DFT results

compound & symmetry & method & ΔE$_{f}$ [eV/atom] & experiment \\
\hline
TiAl3-type TaPd$_{3}$ & - & DFT-LDA & -0.54 & formation enthalpy -144.4 kJ/mol (direct synthesis calorimetry at 1473 K) \\
mercury indium selenide HgIn$_{4}$Se$_{3}$ & Pmn2$_{1}$ & HSEsol & -0.36 & - \\
silver cadmium aluminum oxide AgCd$_{2}$AlO$_{4}$ & I$\bar{4}$2m & r²SCANh & -1.64 & - \\
magnesium vanadium oxide Mg$_{2}$VO$_{3}$ & P$\bar{3}$m1 & r²SCAN+U & -2.74 & - \\
HgCd7Zn8Se8S8 & P1 & r2SCAN meta-GGA & -0.76 & - \\
lithium tantalum vanadium oxide Li$_{32}$Ta$_{31}$VO$_{64}$ & P$\bar{6}$m2 & r2SCAN meta-GGA & -2.59 & - \\
Cs$_{2}$Pd$_{2}$Ag intermetallic & R$\bar{3}$m & r²SCAN+rVV10 & -0.02 & - \\
Sm$_{2}$Ni$_{2}$In intermetallic & Cmmm & r2SCAN meta-GGA & -0.50 & - \\
Cu13Ga2 & P-1 & r2SCAN meta-GGA & -0.05 & - \\
Hf$_{4}$BN$_{3}$ & R$\bar{3}$m & r²SCAN+rVV10 & -1.66 & - \\
AgCd2InS4 & Cm & r2SCAN meta-GGA & -0.67 & - \\
pseudobrookite MgTi$_{2}$O$_{5}$ & - & HSE06 hybrid DFT & -3.15 & formation enthalpy -2509 kJ/mol (298 K, NIST-JANAF thermochemical tables) \\
bismuth copper oxide BiCu$_{7}$O$_{12}$ & Im$\bar{3}$ & r2SCAN meta-GGA & -0.69 & - \\
yttrium copper ruthenium oxide Y$_{16}$CuRu$_{15}$O$_{48}$ & P$\bar{1}$ & r2SCAN meta-GGA & -2.44 & - \\
Hg$_{3}$TeS$_{2}$ & Cc & r2SCAN meta-GGA & -0.19 & - \\
ordered Hf$_{0.125}$Zr$_{0.875}$OSe & R3 & r²SCANh & -2.67 & - \\